Calculated properties

[PET-OMAD-S+D3(BJ) (machine-learned potential)] AgLiCdSiSe3S (P1): volume = 22 Å³/atom
[DFT (PBEsol)] yttrium lutetium copper oxide YLuCu₄O₈ (I4̄, #82): volume = 11 Å³/atom
[PET-OMat-S (machine-learned potential)] Ca2LaAg2Ge2 (R-3m): volume = 25 Å³/atom
[DFT (PBEsol)] barium calcium cadmium arsenide BaCaCdAs₂ (Cmc2₁, #36): volume = 27 Å³/atom
[HSE06 hybrid DFT] YTi2Ni9 (R-3m): volume = 13 Å³/atom
[DFT (PBEsol)] lithium aluminum gallium telluride Li₂AlGaTe₄ (Pc, #7): volume = 30 Å³/atom
[GAM] Mg2Pd3Bi (C2/m): volume = 19 Å³/atom
[MACE-MPA-0 (machine-learned potential)] Fe₄Sb₄Se₃S (P1, #1): volume = 18 Å³/atom
[r2SCAN meta-GGA] Zr3ScFeCo3 (C2/c): volume = 16 Å³/atom
[PET-MAD-S 1.6 (machine-learned potential)] intermetallic Ca₄Zn₂Al (R3̄m, #166): volume = 28 Å³/atom
[PET-OMAD-S (machine-learned potential)] In₄PAsSb₂ (Amm2, #38): volume = 31 Å³/atom
[DFT (PBEsol)] AgSi₂Bi₂As (Cc, #9): volume = 27 Å³/atom
[non-SCC DFTB (tight binding)] SiO₂ (R32, #155): volume = 15 Å³/atom [expt.: SiO2 (P3221): volume = 12.55 Å³/atom (diffraction)]
[DFT (PBEsol)] Sc4RhCu2Ga (R-3m): volume = 17 Å³/atom
[PET-OMat-S+D3(BJ) (machine-learned potential)] Y₄Zn₂SnSiN₈ (Cm, #8): volume = 16 Å³/atom
[PET-MAD-S 1.6 (machine-learned potential)] scandium titanium arsenide ScTi₇As₈ (Cm, #8): volume = 18 Å³/atom
[HSE06 hybrid DFT] B₃AlNAs₂P (Amm2, #38): volume = 13 Å³/atom
[PET-OMAD-S (machine-learned potential)] yttrium zirconium arsenide YZrAs (I4/mmm, #139): volume = 21 Å³/atom
[r2SCAN meta-GGA] NiCu (P63/mmc): volume = 11 Å³/atom
[r2SCAN meta-GGA] intermetallic Sc₅IrZn₄ (P4/mmm, #123): volume = 18 Å³/atom
[WC] zinc lead silicide ZnPbSi (F4̄3m, #216): volume = 23 Å³/atom
[r2SCAN meta-GGA] BaCu2Al (R-3m): volume = 23 Å³/atom
[PET-OMat-S+D3(BJ) (machine-learned potential)] Bi₄Sb₂Se₉ (P1̄, #2): volume = 28 Å³/atom
[AM05] lanthanum yttrium boride LaY₂B₆ (R3̄m, #166): volume = 12 Å³/atom